We ran TM on orthorhombic IrGa2O6 (iridium gallium oxide) (Pnnm, no. 58) and found that its density of states within about 0.4 eV of the Fermi level is 0.475 states/eV per atom.

We ran TM on ZrWSn2S8 (C2/m) (remark: doubtful: it includes the strain energy of another functional's geometry) and found that its energy of formation is -0.8 eV per atom.

We ran r2SCAN meta-GGA on monoclinic K2SrCd2Te4 (potassium strontium cadmium telluride) (C2/m, no. 12) (remark: doubtful) and found that its hole mass (harmonic mean over directions) is 0.690 m_e.

When cubic Ca6AlSnO2 (calcium aluminum tin oxide) (Fm-3m, no. 225) (-1.5% biaxial strain in the (001) plane) is calculated with PET-MAD-S 1.6 (machine-learned potential), the energy relative to the unstrained cell is 3.444 meV/atom and the mean in-plane stress, positive in tension is -1.752 GPa.

We ran r2SCAN meta-GGA on rosiaite-type NiSb2O6 (P-31m) and found that its lattice constant a is 5.171 Å, its lattice constant c is 4.421 Å, its density is 6.457 g/cm³, its mean distance to the nearest neighbour is 2.008 Å, its shortest distance from Ni to its first shell of neighbours is 2.138 Å and its longest distance from Ni to its first shell of neighbours is 2.138 Å. Measurements on it find a = 5.076, c = 4.533 Å (powder XRD).

When hexagonal CdCaOS (P63mc, no. 186) is calculated with GGA-PBEsol, the mean electron mass is 0.25 electron masses.

When tetragonal FeV2InN (iron vanadium indium nitride) (P4/mmm, no. 123) (spins 120° spiral) is calculated with GGA-PBEsol, the net moment is 0.0 μB per atom.

We ran GGA-PBEsol on tetragonal NiPdYBaO5 (P4mm, no. 99) and found that its density of states within about 0.2 eV of the Fermi level is 0.288 states/eV per atom.

When tetragonal Mn3Ir intermetallic (I4/mmm, no. 139) is calculated with PET-OMat-S (machine-learned potential), the energy of formation is -0.2 eV per atom.

When cubic MgPtNiIn intermetallic (F-43m, no. 216) (+2% uniaxial strain along [111], other dimensions held) is calculated with PBEsol+SOC, the calculated band gap is 0.0 eV.

When triclinic C10H14O4Pt (P-1, no. 2) (at 2 GPa) is calculated with HISS, the calculated band gap is 3.9 eV.

We ran rVV10 on rhombohedral As2SeTe2 (R-3m, no. 166) (on the lattice of Sc2SeTe2) and found that its shear modulus (Hill average) is 20.60 GPa, its Young's modulus (Hill average) is 51.60 GPa, its elastic constant C11 is 92.43 GPa, its elastic constant C12 is 21.61 GPa and its elastic constant C13 is 20.02 GPa.

When rhombohedral MgBeMn2Te4 (magnesium beryllium manganese telluride) (R3m, no. 160) is calculated with HSE06 hybrid DFT (remark: not the ground state), the density is 4.460 g/cm³, the mean distance to the nearest neighbour is 2.652 Å, the lattice constant a is 4.386 Å, the lattice constant c is 43.83 Å and the mean distance from the Be site to its 4 nearest neighbours is 2.580 Å.

We ran HSE06 hybrid DFT on tetragonal Ti4TaAl5 intermetallic (P4/mmm, no. 123) (remark: doubtful: it includes the strain energy of another functional's geometry) and found that its energy of formation is -0.4 eV per atom.

We ran r2SCAN meta-GGA on rhombohedral Co3PdGeSi3 (R3, no. 146) and found that its volume is 12 Å³ per atom.

When tetragonal Sr2Zn3Ga4Si (strontium zinc gallium silicide) (P-4m2, no. 115) (+1.6% biaxial strain in the (001) plane) is calculated with GGA-PBEsol, the mean in-plane stress, positive in tension is 1.352 GPa.

We ran B1WC on monoclinic AuCl3 (gold chloride) (P21/c, no. 14) (at 2 GPa) and found that its calculated band gap is 2.2 eV.

When monoclinic Hf2Se3 (hafnium selenide) (C2/m, no. 12) is calculated with mBEEF, the volume is 22 Å³ per atom.

When Ba4PtNi (C2/m) (on the lattice of Ba4PtPd) is calculated with BEEF-vdW, the calculated band gap is 0.0 eV.

We ran r2SCAN meta-GGA on monoclinic SnMgP2O8 (C2/m, no. 12) (+1% biaxial strain in the (010) plane) and found that its mean electron mass is 0.57 electron masses.

When hexagonal Mo2PtSe2Te4 (P-6m2, no. 187) is calculated with HSE06 hybrid DFT, the calculated band gap is 0.0 eV.

When CoCu2Al4 (R-3m) is calculated with GGA-PBEsol, the lattice constant a is 2.753 Å, the lattice constant c is 42.51 Å, the density is 5.246 g/cm³ and the mean distance to the nearest neighbour is 2.508 Å.

We ran GGA-PBEsol on tetragonal Cu2CaGeS4 (I-42m, no. 121) and found that its energy of formation is -0.8 eV per atom.

We ran r2SCAN meta-GGA on Ta10Nb3 (P-1) (at 3 GPa) and found that its volume is 18 Å³ per atom.

We ran SevenNet-l3i5 (machine-learned potential) on CdTaNO2 (P4mm) and found that its energy of formation is -1.4 eV per atom.

When cubic RbBaP (rubidium barium phosphide) (F-43m, no. 216) (on the lattice of KBaP) is calculated with RS-DDH, the onset of strong absorption (10 per μm) is 2.679 eV, the reflectance at 589 nm is 22.96 %, the refractive index at 589 nm is 2.839, the extinction coefficient at 589 nm is 0.054, the refractive index at 193 nm is 1.321 and the extinction coefficient at 193 nm is 1.605.

We ran GGA-PBEsol on GaCu2Ag (P4/mmm) (remark: without LO-TO splitting) and found that its top optical phonon is 216 cm⁻¹.

We ran BLYP on Co2B (I4/mcm) and found that its net moment is 0.7 μB per atom. Measurements on it find a saturation moment per atom of 0.5222 μB (single crystal, easy-axis spontaneous magnetization from Arrott-Belov plots).

We ran rev-vdW-DF2 on monoclinic LiH3NBr (P21, no. 4) and found that its mean electron mass is 0.43 electron masses.

When trigonal BaEuIrZn6 intermetallic (P3m1, no. 156) is calculated with PET-OMat-S (machine-learned potential) (remark: doubtful: it relaxed to a cell whose proportions differ from the given one's by over 8%), the energy of formation is -0.2 eV per atom.

When Cu6AlGaPtO8 (F-43m) is calculated with HSE06 hybrid DFT, the net moment is 0.4 μB per atom.

When orthorhombic B4PAsSb2 (Amm2, no. 38) (at 1 GPa) is calculated with HSE06 hybrid DFT, the calculated smallest direct gap is 1.324 eV.